Computed values

## Nb4Mo3Pt (space group Pmmm)
GAM results
mean atomic volume: 17 Å³/atom

## C3TaTi2 (space group P-6m2, #187)
GGA-PBEsol results
N(E) within ~0.4 eV of E_F: 0.512 states/eV per atom

## FeNi10Pt (space group C2/m, #12)
MACE-MPA-0 (machine-learned potential) results
K_0: 213 GPa

## FeTe5 (space group C2/m, #12)
r²SCAN results
remark: doubtful
magnetic moment: 0.0 μB/atom

## ordered Si0.5Ge0.5S (space group Cm, #8)
vdW-DF3-opt2 results
mixing enthalpy with respect to Cmc21 SiS and Cmc21 GeS: 14.66 meV/atom

## InB3N4 (space group Pm)
GGA-PBEsol results
remark: without LO-TO splitting
maximum zone-center phonon frequency (no LO-TO splitting): 1221 cm^-1

## CoCuIn2 (space group P4/mmm, #123)
GGA-PBEsol results
remark: not the ground state
mean atomic volume: 15 Å³/atom

## BaBi2Li4 (space group R-3m, #166)
GGA-PBEsol results
crystallographic density D_x: 5.485 g/cm^3
mean nearest-neighbor separation: 2.940 Å
lattice constant a: 4.821 Å
c lattice constant: 26.31 Å
⟨d⟩ from the Bi site to its 7 NNs: 2.934 Å

## GeRu2SiY (space group I4mm, #107), under biaxial strain of +2% in the (001) plane
PET-OMat-S (machine-learned potential) results
minimum optical phonon frequency ω_min at the Γ point (imaginary modes negative): 117.2 cm^-1

## AgCl3Na2 (space group Immm, #71)
r2SCAN+rVV10 results
direction-averaged hole mass m_h (harmonic mean): 1.444 m0

## CoFeNi (space group Imm2, #44)
GAM results
remark: doubtful: it includes the strain energy of another functional's geometry
E_f: 0.0 eV atom⁻¹

## Ga2O3 (space group R-3, #148)
r2SCAN+D3(BJ) results
mean atomic volume: 10 Å³/atom
experiment: Ga2O3 (C2/m): volume = 10.44 Å³/atom (273 K, diffraction)

## Ag2GaInO4 (space group P-3m1, #164)
GGA-PBEsol results
arithmetic mean of the Voigt and Reuss shear moduli: 35.96 GPa
Young's modulus (Voigt–Reuss–Hill average): 99.10 GPa
elastic constant C11: 186.5 GPa
elastic constant C12: 84.37 GPa
elastic constant C13: 89.24 GPa

## BaCo2F6 (space group P-31m, #162), uniaxial [11-20] strain of +0.8%
r²SCAN results
remark: without LO-TO splitting
maximum zone-center phonon frequency (no LO-TO splitting): 449 cm^-1

## AsBSi2 (space group I-42d, #122), under biaxial strain of +0.75% in the (001) plane
HSE results
lattice constant a: 5.109 Å
c lattice constant: 9.973 Å
crystallographic density D_x: 3.620 g/cm^3
mean nearest-neighbor separation: 2.119 Å
minimum first-shell distance around As: 2.392 Å
maximum first-shell As–neighbour separation r_max: 2.392 Å

## Be2S3Te2Zn3 (space group R3m, #160)
PET-MAD-S 1.6 (machine-learned potential) results
minimum optical phonon frequency ω_min at the Γ point (imaginary modes negative): 40.64 cm^-1

## AuLaO2 (space group R-3m, #166), +1.5% (0001) biaxial strain, out-of-plane dimension fixed
MACE-MPA-0 (machine-learned potential) results
E(ε) − E(0): 5.154 meV/atom
mean in-plane normal stress in the tension-positive convention: 2.719 GPa

## Mg2SnTi (space group P4/mmm, #123)
MACE-MPA-0 (machine-learned potential) results
elastic constant C44: 50.34 GPa
Poisson's ratio (Voigt–Reuss–Hill average): 0.242
polycrystalline longitudinal sound velocity: 5.128 km s⁻¹
polycrystalline shear wave velocity: 2.993 km s⁻¹
elastic Debye temperature θ_D: 365.1 K

## face-centered cubic Au, uniaxial [110] strain of +1%
EAM (force field) results
E(ε) − E(0): 0.457 meV/atom
axial stress under uniaxial loading (tensile positive): 0.796 GPa

## Cd5SSeTe3 (space group Cm, #8)
HSE results
calculated band gap: 1.2 eV

## CaSr2Br6 (space group R-3m)
LDA results
E_f: -2.5 eV atom⁻¹

## Pd3Ru3Si4Ta2 (space group I4/mmm, #139)
HSE results
calculated band gap: 0.0 eV

## CTaV (space group Cm, #8)
PBEsol+DMFT results
calculated band gap: 0.0 eV

## MoW2Ru3Ni6 (space group C2/m)
SevenNet-l3i5 (machine-learned potential) results
arithmetic mean of the Voigt and Reuss shear moduli: 75.90 GPa
Young's modulus (Voigt–Reuss–Hill average): 206.5 GPa
maximum zone-centre vibrational frequency of the computational cell: 257.3 cm^-1
mixing enthalpy with respect to P4/mmm WRuNi2 and P4/mmm MoRuNi2: 0.551 meV/atom
Poisson's ratio (Voigt–Reuss–Hill average): 0.360
polycrystalline longitudinal sound velocity: 5.367 km s⁻¹